Task: estimate the r²SCAN+rVV10 result for GeSbTe3 in R3m ((0001) biaxial strain, ε = +4.5%).
Answer: cell volume per atom 30.4 Å3/atom

Task: estimate the r²SCAN result for TbPtAs in F-43m.
Answer: density of states N(E) averaged over approximately E_F ± 0.2 eV 0.016 states/eV per atom and highest spin moment of any atom 5.875 Bohr magnetons

Q: What does AM05 give for Na2BiFeO4 in P2/m?
A: The net magnetization is 0.00 Bohr magnetons per atom.

Task: estimate the r²SCAN-L result for Cu3BiSe4 in P-43m.
Answer: density of states N(E) averaged over approximately E_F ± 0.2 eV 0.694 states/eV per atom

Task: estimate the PBEsol+DMFT result for Fe2MnNi in Fm-3m (constrained to the Fe2MnPt lattice).
Answer: highest long-lived on-site d-electron moment in the paramagnetic (PM) phase 3.427 Bohr magnetons and largest instantaneous d-shell magnetic moment 3.627 Bohr magnetons

Task: estimate the GGA-PBEsol result for PdAg2Sn4 in C2/m.
Answer: min. optical phonon freq. at Γ (imag. as negative) 52.93 1/cm

Task: estimate the PET-OMAD-S (machine-learned potential) result for Sc5As4Se in I4/m.
Answer: ΔH_f -1.52 eV per atom

Task: estimate the r²SCAN result for CrAu5 in C2/m (-2% uniaxial strain parallel to [001]).
Answer: density of states N(E) averaged over approximately E_F ± 0.4 eV 0.346 states/eV per atom and highest spin moment of any atom 3.884 Bohr magnetons

Task: estimate the GGA-PBEsol result for Ti4Ru2NiAl9 in P4mm (+1% uniaxial strain parallel to [001]).
Answer: calculated E_g 0.00 eV

Q: What does HSE give for Ir3RuO8 in Immm?
A: The density of states N(E) averaged over approximately E_F ± 0.4 eV is 0.337 states/eV per atom.

Q: What does HISS give for Mn2Ir2Co2GaSi in P-4m2 (-0.75% biaxial strain in the (001) plane)?
A: The cell volume per atom is 13.0 Å3/atom.

Task: estimate the GGA-PBEsol result for Ta3WAl12 in Immm ((001) biaxial strain, ε = +2%).
Answer: calculated E_g 0.00 eV

Task: estimate the GGA-PBEsol result for Y2V2O7 in Fd-3m (at 6 GPa).
Answer: calculated E_g 0.00 eV

Task: estimate the r²SCAN+rVV10 result for Sn2Re2STe7 in P3m1.
Answer: ρ_calc 7.711 g cm⁻³, mean nearest-neighbour distance 2.785 Å, a 3.791 Å, cell length c 26.56 Å and average distance from the Sn site to its first coordination shell 2.904 Å

Task: estimate the PET-OMat-S (machine-learned potential) result for Ni3Cu5 in P4mm (+1% uniaxial strain parallel to [110]).
Answer: E(ε) − E(0) 0.601 meV/atom and σ_uniaxial (tensile > 0) 1.639 GPa

Task: estimate the BEEF-vdW result for ordered AlTe0.5Se0.5 in P3m1.
Answer: ΔH_f -0.52 eV per atom

Task: estimate the LDA result for Ca3TaTi2O9 in P-3m1 (remark: doubtful: it includes the strain energy of another functional's geometry).
Answer: ΔH_f -3.63 eV per atom

Task: estimate the GGA-PBEsol result for Pt16ZrBi in C2/m (remark: without LO-TO splitting).
Answer: highest Γ-point phonon frequency 206 1/cm

Task: estimate the r²SCAN result for TaMoN in P4/nmm.
Answer: a 3.081 Å, cell length c 7.830 Å, ρ_calc 12.99 g cm⁻³, mean nearest-neighbour distance 2.196 Å, shortest Mo nearest-neighbour distance 2.191 Å and maximum distance from Mo to its first-shell neighbors 2.191 Å
As measured, it has a = 3.081, c = 7.8 Å (diffraction).

Q: What does BEEF-vdW give for SrAuPb2Ge in I4mm?
A: The density of states N(E) averaged over approximately E_F ± 0.2 eV is 0.543 states/eV per atom.

Q: What does LDA give for Na2AgF3 in P-3m1?
A: The electron effective mass m* is 0.69 m_0.

Q: What does r²SCAN give for Ba2PdS in R-3m?
A: The C33 is 61.09 GPa, the C44 is 24.41 GPa, the ν_VRH is 0.275, the v_L (polycrystal) is 3.524 km/s, the transverse acoustic velocity v_T in polycrystalline form is 1.962 km/s and the Debye temperature from elastic constants is 201.2 K.

Task: estimate the SevenNet-0 (machine-learned potential) result for LaMn3O4 in Pm-3n.
Answer: bulk modulus B_0 83 GPa

Q: What does MVS give for SiC in P3m1 (+2.25% shear strain between [11-20] and [0001])?
A: The hole effective mass (harmonic mean over directions) is 0.586 m_0 and the median photon energy of the optical transitions is 8.392 eV.
As measured, unstrained SiC (phase not stated) has a hole mass of 1 m_e (mean value).

Task: estimate the r²SCAN result for Al6BAs7 in R3m.
Answer: ΔH_f -0.45 eV per atom

Q: What does GGA-PBEsol give for BaMg2Si2O7 in C2/c (-1% uniaxial strain parallel to [100])?
A: The electron effective mass m* is 0.42 m_0.

Q: What does r²SCAN give for Cd2Mg5S7 in R3m?
A: The hole effective mass (harmonic mean over directions) is 0.682 m_0.

Q: What does MACE-MPA-0 (machine-learned potential) give for NiPtGe4 in P2_12_12?
A: The Voigt–Reuss–Hill shear modulus is 37.71 GPa, the Hill-averaged Young's modulus is 101.6 GPa, the ν_VRH is 0.347, the v_L (polycrystal) is 4.269 km/s, the transverse acoustic velocity v_T in polycrystalline form is 2.067 km/s and the Debye temperature from elastic constants is 268.6 K.

Q: What does HSE give for LuCr2AlO6 in R3?
A: The C44 is 122.0 GPa, the highest spin moment of any atom is 2.623 Bohr magnetons, the ν_VRH is 0.285, the v_L (polycrystal) is 7.434 km/s, the transverse acoustic velocity v_T in polycrystalline form is 4.078 km/s and the Debye temperature from elastic constants is 623.8 K.

Task: estimate the GGA-PBEsol result for CdHg3BeTe5 in R3m.
Answer: cell volume per atom 32.0 Å3/atom

Task: estimate the mBJ result for CO2 in P6222 (remark: doubtful).
Answer: hole effective mass (harmonic mean over directions) 2.250 m_0

Task: estimate the HSE06+D3(BJ) result for Hf2Zr3Se4Te6 in Cm (-4.5% uniaxial strain parallel to [100]).
Answer: calculated E_g 0.00 eV